Simulation summary

| Formula | Symmetry | Theory | Remark | Result | measured |
|---|---|---|---|---|---|
| Cu3MnInSnO6 | C2 | r2SCAN+U | - | calculated bandgap 1.0 eV | - |
| Ba2Al2Te5 | Cmc21 | DFT-r2SCAN | - | crystallographic density Dx 4.80 g cm⁻³; energy relative to the most stable decomposition products 92 meV per atom; cohesive energy of the solid 3.73 eV atom⁻¹ | - |
| cubic carbon dioxide | Pa-3 | diffusion Monte Carlo on cohesion (with LDA's fixed nodes) | - | DMC atomization energy per atom 5.74 eV atom⁻¹ | - |
| triclinic NbSeO4 | P-1 | r2SCAN+rVV10 | - | volume 15 Å^3/atom | - |
| hexagonal Cr3TaS8 | P-6m2 | DFT-r2SCAN | - | crystallographic density Dx 4.39 g cm⁻³; energy relative to the most stable decomposition products 186 meV per atom; cohesive energy of the solid 4.29 eV atom⁻¹; density of states at the Fermi level 0.19 per eV per atom | - |
| orthorhombic CuMg3SbF5 | Pmn21 | r2SCAN+rVV10 | - | ΔEf -2.9 eV atom⁻¹ | - |
| monoclinic Ni3Fe2O6 | C2/m | r2SCAN+U | - | volume 10 Å^3/atom | - |
| orthorhombic barium monoferrite | Cmc21 | r2SCAN+U | - | ΔEf -2.2 eV atom⁻¹ | - |
| Ba2Sb2Te5 | Pnnm | DFT-r2SCAN | - | calculated smallest valence-to-conduction band separation at the same k-point 0.86 eV | - |
| monoclinic Sc4ZrN2 | C2/m | DFT-r2SCAN | - | volume 17 Å^3/atom | - |
| SrTi2Si2 | I4/mmm | DFT-r2SCAN | - | ΔEf -0.5 eV atom⁻¹ | - |
| ZrSiSe4 | P21/c | r2SCAN+rVV10 | - | volume 26 Å^3/atom | - |
| (110) wurtzite-derived beryllium silicon nitride surface | - | DFT-r2SCAN | may be polar | surface energy σ 2.7 J m⁻² | - |
| Ac4NiMn3O12 | R-3 | r2SCAN+U | - | crystallographic density Dx 8.88 g cm⁻³; energy relative to the most stable decomposition products 0 meV per atom | - |
| PtSnS2 | P21/c | r2SCAN+rVV10 | - | crystallographic density Dx 7.59 g cm⁻³; energy relative to the most stable decomposition products 175 meV per atom; cohesive energy of the solid 4.35 eV atom⁻¹ | - |
| Al2GeSb2 | P-42m | r2SCAN+rVV10 | - | ΔEf -0.2 eV atom⁻¹ | - |
| monoclinic Bi2GeSe5 | Pm | r2SCAN+rVV10 | - | ΔEf -0.3 eV atom⁻¹ | - |
| Ag2CuPO4 | P21/c | r2SCAN+rVV10 | - | energy relative to the most stable decomposition products 24 meV per atom; density of states at the Fermi level 0.21 per eV per atom | - |
| monoclinic Cu5Sc2AlF24 | P2/m | r2SCAN+U | - | ΔEf -2.5 eV atom⁻¹ | - |
| cubic FeGa4 | Im-3m | DFT-r2SCAN | - | maximum local magnetic moment 1.91 μ_B; magnetisation μ0M 0.25 T; magnitude of the spin polarization at the Fermi level 66 %; magnetic energy difference ΔE = E_other − EFM (lowest-energy other order) 215.6 meV per magnetic atom | - |
| zinc-blende magnesium telluride | - | derived from the relaxation of a second structure type (r2SCAN+rVV10) | - | absolute DFT band gap difference from the rock-salt structure 2.12 eV | - |
| hexagonal Ti2W2PtC3 | P63/mmc | DFT-PBEsol | - | net spin moment 0.0 μB per atom | - |
| tetragonal Zn2O | I-4m2 | DFT-r2SCAN | - | volume 15 Å^3/atom | - |
| monoclinic La2ScN3 | Cm | DFT-r2SCAN | - | ΔEf -1.7 eV atom⁻¹ | - |
| orthorhombic Ba2Sr3(BO3)3Cl | C2221 | DFT-r2SCAN | - | modulus of rigidity 25 GPa; elastic modulus 67 GPa | - |
| Mn3Co4Pd | Amm2 | DFT-r2SCAN | - | volume 13 Å^3/atom | - |
| rhombohedral boron | R-3m | DFT-r2SCAN | - | volume 7 Å^3/atom | B (P42/nnm): volume = 7.68 Å³/atom (diffraction) |
| monoclinic GeSi2O2 | P2 | DFT-r2SCAN | - | crystallographic density Dx 3.18 g cm⁻³; energy relative to the most stable decomposition products 59 meV per atom; cohesive energy of the solid 5.53 eV atom⁻¹ | - |
| triclinic Ni2CrGeO6 | P1 | r2SCAN+U | - | net spin moment 0.0 μB per atom | - |
| hexagonal ZrCrSi | P-62m | DFT-r2SCAN | - | net spin moment 0.6 μB per atom | - |
| orthorhombic Ti3Co2NiCuIn | Pmm2 | DFT-r2SCAN | the magnetic order is undecided | net spin moment 0.0 μB per atom | - |
| rhombohedral RuHg3Sn | R-3m | r2SCAN with spin-orbit coupling | - | signed inversion gap at the r2SCAN level (positive if normal, negative if inverted) 1.09 eV | - |